Calculated properties

In3Ga3NP4As (space group #1), biaxially strained by +1.5% in the (010) plane | DFT (PBEsol) | V/N: 21.6 Å³ per atom
InMn4NiSe8 (space group #216) | PBEsol+SOC | DOS within ~0.4 eV of EF: 0.673 states/eV per atom | highest spin magnetic moment among all atomic sites: 3.408 Bohr magnetons | maximum absolute local orbital moment: 0.048 Bohr magnetons
TiTaCo3Ag (space group R3m) | r2SCAN meta-GGA | V/N: 14.1 Å³ per atom
silver aluminum diselenide (space group #84) | HSE06 hybrid DFT | V/N: 32.6 Å³ per atom [measured: AgAlSe2 (I-42d): volume = 23.83 Å³/atom (diffraction)]
ordered Ga0.5In0.5B3N4 (space group #25), at p = 1 GPa | r2SCAN+rVV10 | computed E_gap: 0.91 eV
V3MoC4 (space group #123), at the lattice parameters of V3CrC4 | DFT (PBEsol) | DOS within ~0.2 eV of EF: 0.483 states/eV per atom | GH: 254.5 GPa | Young's modulus (Voigt–Reuss–Hill average): 638.2 GPa | C11: 757.8 GPa | C12: 366.4 GPa | C13: 180.6 GPa
LaYAl2O6 (space group #44), at p = 12 GPa | vdW-DF-cx | computed Eg (direct): 4.071 eV
Mn7Os (space group #139) | PBEsol+DMFT | highest long-lived on-site d-electron moment in the paramagnetic (PM) phase: 0.941 Bohr magnetons | largest equal-time local magnetic moment of any d shell: 2.234 Bohr magnetons | quasiparticle mass enhancement: 1.935
Li2CaMgI6 (space group #146) | DFT (PBEsol) (remark: without LO-TO splitting) | highest-frequency Γ mode without LO–TO splitting: 260 cm-1
CuPtNi2Al2 (space group Amm2), -1.6% uniaxial strain along [001] | PET-OMat-S (machine-learned potential) | V/N: 12.7 Å³ per atom
NaAgH2S2 (space group #6) | GW (G₀W₀@PBEsol) | computed E_gap: 2.94 eV
C10H20MgO12 (space group #2) | DFT-LDA | computed E_gap: 2.98 eV
AgC4N3 (space group Ima2), -0.8% biaxial strain in the (010) plane | r2SCAN+D3(BJ) | computed E_gap: 3.60 eV
RuPtAgAl (space group F-43m) | r2SCAN meta-GGA (remark: doubtful) | V/N: 15.2 Å³ per atom
Ca2SnSe4 (space group Cmmm) | DFT (PBEsol) | polycrystalline longitudinal elastic wave velocity vl: 3.924 km s⁻¹ | shear sound speed (polycrystalline): 2.287 km s⁻¹ | Debye temperature ΘD from the average sound velocity: 248.7 K
Y3Co3Ge (space group #63) | r2SCAN meta-GGA | E_f: -0.25 eV per atom
C8H4Cl2N2 (space group #15) | r2SCAN+D3(BJ) | b lattice parameter: 18.83 Å | c lattice constant: 10.73 Å | theoretical density: 1.728 g/cm^3 | mean nearest-neighbor separation: 1.251 Å | conventional unit cell angle β: 95.28 degrees | shortest C–X distance (X in the first shell): 1.083 Å [measured: a = 3.828, b = 18.905, c = 10.887 Å (120 K, X-ray diffraction, on the paper's own axes)]
C4H8N2O2Se (space group P-1), -0.5% biaxial strain in the (010) plane | rVV10 | V/N: 9.6 Å³ per atom
AmBr3 (space group P63/m) | HSE06 hybrid DFT | V/N: 29.8 Å³ per atom
Mg3STe2 (space group #44) | r2SCAN meta-GGA | lowest zone-center optical phonon frequency (negative if imaginary): 57.19 cm-1
SrRh2SiGe (space group #42), Fmm2 ordering | HSE06 hybrid DFT (remark: doubtful: it includes the strain energy of another functional's geometry) | energy relative to the I4mm ordering: -0.537 meV/atom
In2Ga2B4AsP7 (space group #1), P1 ordering, 26% unlike pairs | HSE06 hybrid DFT | theoretical density: 4.364 g/cm^3 | mean nearest-neighbor separation: 2.109 Å | lattice constant a: 6.169 Å | b lattice parameter: 7.102 Å | c lattice constant: 7.369 Å
CoCu3 (space group #139) | HSE06 hybrid DFT | net magnetization: 0.48 Bohr magnetons per atom
MgZnSiAl2 (space group I4mm) | HSE06 hybrid DFT | DOS within ~0.2 eV of EF: 0.268 states/eV per atom
FeNi5 (space group #65), ε = +4.5% along [001], all other strain components zero | DFT (PBEsol) | DOS within ~0.2 eV of EF: 0.996 states/eV per atom | spin polarisation of the electronic states near the Fermi level: -67.10 % | highest spin magnetic moment among all atomic sites: 2.829 Bohr magnetons | strain energy: 18.71 meV/atom | stress along the uniaxial loading direction (positive for tension): 12.49 GPa
InScGe2O7 (space group C2) | MACE-MPA-0+D3(BJ) (machine-learned potential) (remark: without LO-TO splitting) | highest-frequency Γ mode without LO–TO splitting: 913 cm-1
Y2CN2O2 (space group #194) | HSE06 hybrid DFT | V/N: 13.8 Å³ per atom
CaCuSb2 (space group #129) | r2SCAN meta-GGA | lattice constant a: 4.360 Å | c lattice constant: 10.13 Å | theoretical density: 5.986 g/cm^3 | mean nearest-neighbor separation: 2.892 Å
MnCuZn6 (space group #123), biaxially strained by +1% in the (001) plane | r2SCAN meta-GGA | DOS within ~0.2 eV of EF: 0.246 states/eV per atom | spin polarisation of the electronic states near the Fermi level: -21.26 % | highest spin magnetic moment among all atomic sites: 3.709 Bohr magnetons
Pt9LiAg2 (space group #164), biaxially strained by +0.8% in the (0001) plane | r2SCAN meta-GGA | V/N: 15.4 Å³ per atom
Fe2NiPdTe8 (space group #12) | r2SCAN meta-GGA | net magnetization: 0.19 Bohr magnetons per atom
Pb6SSe4Te (space group #156), biaxially strained by -1.2% in the (0001) plane | DFT (PBEsol) | V/N: 28.4 Å³ per atom